* ordered HgTe0.5S0.5 in Pna2_1: r2SCAN+rVV10 magnetic moment per atom 0.00 μ_B/atom
* CuGaTeS in I212121: derived from HSE06, and from the study of doping limits (r2SCAN, against HSE06's band edges) width of the Fermi-level window between the doping limits 1.02 eV
* Ba3O5Sn in I4/mcm: HSE06 hybrid DFT calculated energy band gap 2.90 eV
* Hf3NZn3 in Fd-3m, interstitial Si: r2SCAN meta-GGA (remark: with the framework broken) binding energy for single-Si insertion -2.42 eV
* NdNiGa2 in Cmmm: r2SCAN meta-GGA V/N 18.9 A^3/atom [measured: volume 19.02 Å³/atom (diffraction)]
* Ag4As2Ba in R-3m: r2SCAN meta-GGA V/N 22.2 A^3/atom
* Ba7Ge(O2)8 in P1, no spin: PBE0 formation energy from the elements -1.72 eV atom⁻¹
* AlTi2Zn2 in Cmmm, (010)-oriented surface: r2SCAN meta-GGA WF 4.48 eV